Calculations on Co2NiIn3 [I4/mmm] (I4/mmm order with 56% unlike pairs) with PBEsol yield a density of 9.793 g/cm³, a mean distance to the nearest neighbour of 2.658 Å, a lattice constant a of 4.360 Å and a lattice constant c of 18.59 Å.
In experiments on unstrained Co3Sn2S2 (R-3m), the saturation moment per atom is 0.1314 μB (single crystal, magnetisation). With vdW-DF2, we obtain for shandite-type Co₃Sn₂S₂ (biaxial ε∥ = -1%, (101̄0) plane) a net magnetic moment of 0.14 μB/atom.
Calculations on CoNi₃Pd₂ [#156] (at the lattice parameters of CoNi₃Cu₂) with PBEsol yield a density of states within about 0.2 eV of the Fermi level of 1.218 states/eV per atom, a spin polarisation near the Fermi level of -56.45 % and a largest spin moment on one atom of 1.618 μB.
With PBE0-1/3, we obtain for CdAl₄P₄Te [#160] a calculated band gap of 2.00 eV.
With PET-OMat-S (machine-learned potential), we obtain for YRh₂B₂C [#139] (pressure: 10 GPa) a volume of 11.8 Å³/atom.
Calculations on GaAl₃P₃Bi [#160] with MACE-MPA-0 (machine-learned potential) yield a formation energy of -0.30 eV/atom.
With PBEsol, we obtain for GeHfO₃ [#160] (remark: without LO-TO splitting) a highest zone-center phonon frequency of 655 cm-1.
With HSE06, we obtain for Pb₂SnHf₃O₉ [#65] a calculated band gap of 3.17 eV.
Calculations on B₅P₂As₂Sb [#160] with r2SCAN yield a calculated smallest direct gap of 1.943 eV.
Calculations on Cs₂FeF₆ [#164] (NM calculation) with LDA (remark: doubtful: it includes the strain energy of another functional's geometry) yield an energy relative to the ferromagnetic start of 397.7 meV per Fe atom.
Calculations on SrFeAl₂ [#63] with MACE-MPA-0 (machine-learned potential) (remark: not the ground state) yield a shear modulus (Hill average) of 32.10 GPa, a Young's modulus (Hill average) of 79.18 GPa, a Poisson's ratio (Hill average) of 0.234, a longitudinal speed of sound in a polycrystal of 4.891 km/s, a transverse speed of sound in a polycrystal of 2.884 km/s and an elastic Debye temperature of 343.6 K.
With SevenNet-0 (machine-learned potential), we obtain for Al₂AgCu₄ [#160] a shear modulus (Hill average) of 28.52 GPa, a Young's modulus (Hill average) of 78.75 GPa, an elastic constant C11 of 148.4 GPa, an elastic constant C12 of 95.49 GPa, an elastic constant C13 of 77.62 GPa and an elastic constant C33 of 191.1 GPa.
With HSE06, we obtain for Tl₆OSe₂ [#164] a formation energy of -0.40 eV/atom.
With PBEsol, we obtain for CaNiSb₂ [#129] a calculated band gap of 0.00 eV.
Calculations on La₄BiAs₂Te [#74] with TASK yield a density of states within about 0.4 eV of the Fermi level of 0.297 states/eV per atom.
With HSE06, we obtain for CoPd5Si3 [I-4m2] a calculated band gap of 0.00 eV.